C22H18N2O2S4 (P21/c): theory against experiment

Volume. Calculations give 10.07 Å³/atom with LDA, 10.94 Å³/atom with HSE06+D3(BJ), 10.86 Å³/atom with r²SCAN+D3(BJ) and 10.84 Å³/atom with rVV10. Experiment gives 11.51 Å³/atom (298 K, diffraction).